First-principles data

Crystal, Space group, System, experiment, Functional, Remark, Calculated E_gap [eV]
K2AgAuS2, P-6m2, "50% unlike-species pairs, P-6m2 ordering", -, hybrid DFT (HSE06), -, 0.54
BaPbHfNbO6, P4/nmm, -, -, DFT (PBEsol), -, 0.00
Ba2UCuS6, Fm-3m, -, -, hybrid DFT (HSE06), -, 0.00
Mo2Co, I4/mcm, -, -, hybrid DFT (HSE06), -, 0.00
InMoN2, R-3m, -, -, SCAN+rVV10, -, 0.00
CaZnAsI, R-3m, -, -, DFT (LDA), -, 0.50
AuAg5, C2/m, at 16 GPa, -, hybrid DFT (HSE06), -, 0.00
Cr2Hf2C3, R3m, -, -, AM05, -, 0.00
MnW5, Cmmm, (110)-layered antiferromagnetic order, -, DFT (PBEsol), -, 0.00
Ca4Zr4O11, Amm2, in the Sr4Zr4O11 lattice, -, WC, doubtful: the gap is so narrow that the bands may be crossed or inverted, 0.14
HfAu4Cd, C2/m, in the HfAu4Zn lattice, -, HISS, -, 0.00
InGaAlTe3, Cm, "(001)-plane biaxial strain: +2.4%, cell clamped out of plane", -, r2SCAN+D4, -, 1.39
Pb7S5Se2, C2/m, -, -, r2SCAN+rVV10, -, 0.57
MnS6F2, C2/m, (010)-layered antiferromagnetic order, -, DD-r2SCANH, -, 3.02
Ga, R-3m, "(0001)-plane biaxial strain: -2.25%, cell clamped out of plane", "unstrained Ga (Cmce): band gap = 0 eV (a metal, no gap)", hybrid DFT (HSE06), -, 0.00
Cs2KYBr6, I4/mmm, -, -, hybrid DFT (HSE06), -, 5.46